First-principles data

Q: What does DFT-r2SCAN give for SrRuAl<sub>11</sub> (space group C2/m)?
A: The cell volume per atom is 17.2 Å³ per atom.

Q: What does r2SCAN+U+rVV10 give for K<sub>3</sub>NaCr<sub>2</sub>Cl<sub>9</sub> (space group P-3m1)?
A: The cell volume per atom is 24.4 Å³ per atom.

Task: estimate the r2SCAN+U result for TlFeAlF<sub>6</sub> (space group C2).
Answer: cell volume per atom 16.0 Å³ per atom

Q: What does DFT-r2SCAN give for Sr<sub>2</sub>DyBiO<sub>6</sub> (space group R-3)?
A: The cell volume per atom is 14.9 Å³ per atom.

Task: estimate the r2SCAN+rVV10 result for Y<sub>3</sub>Sb<sub>2</sub>S (space group Immm).
Answer: cell volume per atom 26.7 Å³ per atom

Task: estimate the r2SCAN+rVV10 result for SmDyS<sub>2</sub>I<sub>2</sub> (space group Pmm2).
Answer: cell volume per atom 34.8 Å³ per atom

In experiments on Ta4S9Br8 (I4mm), the volume is 27.03 Å³/atom (295 K, diffraction).
Q: What does r2SCAN+rVV10 give for Ta4S9Br8 (space group I4mm)?
A: The cell volume per atom is 27.0 Å³ per atom.

Q: What does DFT-r2SCAN give for Au<sub>5</sub>CdAl<sub>2</sub> (space group Immm)?
A: The cell volume per atom is 18.5 Å³ per atom.